When triclinic KSeO4 in P-1, #2 is calculated with DFT (PBEsol), the cell volume per atom is 17.5 Å³ per atom.
We ran MEAM (force field) on Fe3Ni7 in C2/m (+4.5% biaxial strain in the (001) plane, other dimensions held) and found that its strain energy is 52.06 meV atom⁻¹ and its mean biaxial stress (tension positive) is 14.62 GPa.
When monoclinic RhAgP2O8 in C2/m, #12 (+1% equibiaxial strain in (001)) is calculated with r2SCAN meta-GGA (remark: doubtful), the electronic density of states near the Fermi level (within about 0.4 eV) is 0.432 states/eV per atom.
When monoclinic Cu3SbSe4 in Pc, #7 is calculated with r2SCAN meta-GGA, the heat of formation is -0.18 eV/atom. As measured, Cu3SbSe4 (I-42m) has a formation enthalpy of -178 kJ/mol, or -0.231 eV per atom (at 298 K, by electromotive force measurements).
We ran rev-vdW-DF2 on monoclinic Cu2Sn2Te3 in P21/c, #14 (at 4 GPa) and found that its electronic density of states near the Fermi level (within about 0.4 eV) is 0.323 states/eV per atom.
When tetragonal Hf2N in P42/mnm, #136 is calculated with r2SCAN meta-GGA (remark: doubtful), the heat of formation is -1.35 eV/atom.
When SbI3Cl8 in P-1 is calculated with DFT-LDA, the effective mass of electrons is 1.42 m_0.
We ran DFT (PBEsol) on monoclinic MgZnHg4Te6 in Cm, #8 and found that its cell volume per atom is 33.2 Å³ per atom.
When orthorhombic FePtPd14 in Amm2, #38 is calculated with EAM (force field), the Hill shear modulus is 54.13 GPa, the E_Hill is 148.6 GPa, the Voigt-Reuss-Hill Poisson ratio ν_VRH is 0.373, the polycrystalline longitudinal sound velocity is 4.636 km s⁻¹, the S-wave velocity of the polycrystalline material is 2.088 km s⁻¹ and the elastic Debye temperature θD is 287.2 K.
When rhombohedral USn in R-3m, #166 (under uniaxial strain of +0.8% in the [0001] direction) is calculated with DFT (PBEsol) (remark: without LO-TO splitting), the ω_max(Γ) is 147 cm^-1.
When rhombohedral AgInS2 in R-3m, #166 (at 4 GPa) is calculated with HSE06 hybrid DFT, the calculated band gap is 0.91 eV. Experimentally, AgInS2 (chalcopyrite, I-42d) at ambient pressure has a band gap of 1.9 eV (direct, at unspecified low temperature, electroreflectance).
We ran TPSS on hexagonal ZrCrN2 in P-6, #174 and found that its cell volume per atom is 10.9 Å³ per atom.
When rhombohedral Bi2Sb2STe5 in R3m, #160 (under uniaxial strain of +1% in the [11-20] direction) is calculated with PET-OMat-S+D3(BJ) (machine-learned potential), the cell volume per atom is 31.5 Å³ per atom.
When orthorhombic Cl in Cmce, #64 (at 3 GPa) is calculated with r²SCAN+D3(BJ) (remark: without LO-TO splitting), the ω_max(Γ) is 496 cm^-1. When Cl (Cmce) at ambient pressure is measured, the highest zone-centre phonon is 540 cm⁻¹ (15 K, Raman spectroscopy).
When In4GaAlN3As3 in Cm (at 5 GPa) is calculated with r2SCAN meta-GGA, the electronic density of states near the Fermi level (within about 0.4 eV) is 0.137 states/eV per atom.
We ran TASK on orthorhombic Cd3CaO4 in Cmmm, #65 (+1% equibiaxial strain in (001)) and found that its calculated smallest direct gap is 1.470 eV.
We ran r2SCAN meta-GGA on Ag2Te2S in C2/m and found that its cell volume per atom is 27.3 Å³ per atom.
We ran v2-sregTM on trigonal Ir7RhNi2 in P3m1, #156 and found that its electronic density of states near the Fermi level (within about 0.2 eV) is 1.370 states/eV per atom.
When orthorhombic SnS in Cmcm, #63 (cell parameters taken from ZnS) is calculated with DFT-LDA, the electronic density of states near the Fermi level (within about 0.2 eV) is 0.401 states/eV per atom and the mean Fermi velocity ⟨vF⟩ is 5.575 10⁵ m/s.
We ran r2SCAN meta-GGA on orthorhombic BaSrAu3Pb4As in Pmm2, #25 and found that its theoretical density is 9.954 g/cc, its ⟨dNN⟩ is 2.975 Å, its cell length a is 5.090 Å, its b-axis length is 5.129 Å, its lattice constant c is 10.99 Å and its mean first-shell distance ⟨R⟩ for the Pb site is 2.882 Å.
We ran HSE06 hybrid DFT on tetragonal Nb2Al in I4/mmm, #139 and found that its elastic Debye temperature θD is 259.5 K.
We ran HSE06 hybrid DFT on orthorhombic MgTiAg4 in Cmmm, #65 (under uniaxial strain of +0.75% in the [100] direction) and found that its calculated band gap is 0.00 eV.
When C2HgN2Te2 in C2/m is calculated with r²SCAN+D3(BJ), the effective mass of electrons is 0.56 m_0.
When monoclinic Ru7Ni in P2/m, #10 (cell parameters taken from Fe7Ni) is calculated with HSE06 hybrid DFT, the electronic density of states near the Fermi level (within about 0.2 eV) is 0.795 states/eV per atom.
When monoclinic Pb2Ti4O9F2 in C2/m, #12 (-1% equibiaxial strain in (010)) is calculated with PET-OMat-S (machine-learned potential), the strain energy is 1.345 meV atom⁻¹ and the mean biaxial stress (tension positive) is -1.682 GPa.
We ran DFT (PBEsol) on hexagonal ZnSe in P63mc, #186 (under uniaxial strain of -0.8% in the [11-20] direction) and found that its lowest optical-branch frequency at the BZ center (negative for an imaginary mode) is 20.72 cm^-1.
When tetragonal Hf3Ge2 in P4/mbm, #127 (biaxially strained by -3.6% in the (001) plane, cell otherwise fixed) is calculated with rSCAN, the calculated band gap is 0.00 eV. In the lab, unstrained Hf3Ge2 (P4/mbm) shows a band gap of 0 eV (metallic, no gap).
We ran r2SCAN meta-GGA on rhombohedral Nb3CrC3 in R3m, #160 and found that its cell length a is 3.098 Å, its lattice constant c is 29.20 Å, its theoretical density is 7.527 g/cc, its ⟨dNN⟩ is 2.137 Å, its shortest Nb–neighbor distance in the first coordination shell is 2.168 Å and its longest Nb–neighbour distance in the first coordination sphere is 2.261 Å.
When trigonal Pu2O2S in P-3m1, #164 (under uniaxial strain of +0.8% in the [0001] direction) is calculated with MACE-MPA-0 (machine-learned potential), the strain energy is 0.511 meV atom⁻¹ and the uniaxial stress (+ tensile, − compressive) is 1.186 GPa.
We ran optB88-vdW on Rh4Ni3 in Cm and found that its electronic density of states near the Fermi level (within about 0.2 eV) is 1.665 states/eV per atom, its spin polarization P close to the Fermi level is -8.51 % and its highest spin moment of any atom is 0.425 Bohr magnetons.
When PbSrNBr in R3m is calculated with HSE06 hybrid DFT, the strong optical absorption onset E_onset at 10 μm⁻¹ is 3.170 eV, the reflectance R at λ = 589 nm is 20.94 %, the 589 nm refractive index is 2.688, the extinction coefficient κ (λ = 589 nm) is 0.000, the 193 nm refractive index is 1.945 and the extinction coefficient κ (λ = 193 nm) is 2.010.
We ran BLYP on BaMnAs in P4/nmm (at 4.5 GPa) (remark: doubtful: it relaxed to a cell whose proportions differ from the given one's by over 8%) and found that its electronic density of states near the Fermi level (within about 0.2 eV) is 0.615 states/eV per atom, its spin polarization P close to the Fermi level is -44.74 % and its highest spin moment of any atom is 2.154 Bohr magnetons.